First-principles data

At the r²SCAN level, NbVO5 (Ama2, no. 40) (+3.6% biaxial strain parallel to (001)) shows a volume per atom of 20.3 Å^3/atom.

According to r²SCAN, Mg3CdSSeTe2 (Cm) has a volume per atom of 29.3 Å^3/atom.

At the PBEsol level, CaIn3Zn (I4mm, no. 107) shows a volume per atom of 24.2 Å^3/atom.

According to PET-OMAD-S+D3(BJ) (machine-learned potential), stannite-type Ag2ZnSnS4 has a volume per atom of 21.5 Å^3/atom.

According to SCAN+rVV10, NaBiSn2O6 (Imm2, no. 44) has a volume per atom of 12.7 Å^3/atom.

At the r²SCAN level, AgAl5 (P-3m1, no. 164) shows a volume per atom of 16.1 Å^3/atom.

At the PBEsol level, Mn3Sn (Fm-3m, no. 225) (remark: not the ground state) shows a volume per atom of 13.7 Å^3/atom. Measurements on Mn3Sn (P63/mmc) find a volume of 15.77 Å³/atom (diffraction).

At the TPSS level, PbH2CdO2Cl2 (P3m1, no. 156) shows a volume per atom of 17.0 Å^3/atom.

At the PBEsol level, Rb4PdPtH4 (Cmmm) shows a volume per atom of 22.6 Å^3/atom.

At the r²SCAN level, ZnHfO3 (R3c) (+0.75% uniaxial strain along [1-100]) shows a volume per atom of 11.6 Å^3/atom.

According to r2SCAN+SOC, Au5In (P-62m, no. 189) has a volume per atom of 17.9 Å^3/atom.

According to LDA, Mg2PbS3 (P-3m1, no. 164) has a volume per atom of 19.6 Å^3/atom.

According to PET-OMAD-S (machine-learned potential), Ti4TaV3Mn2 (Amm2, no. 38) (+1% [100] uniaxial strain) has a volume per atom of 14.0 Å^3/atom.

According to LDA, Sc2O2ClBr (Pmm2, no. 25) has a volume per atom of 18.3 Å^3/atom.

At the AM05 level, KMg4Bi3 (P4/mmm) shows a volume per atom of 32.2 Å^3/atom.

At the PBEsol level, La2ZnGa (P4/mmm, no. 123) shows a volume per atom of 25.3 Å^3/atom.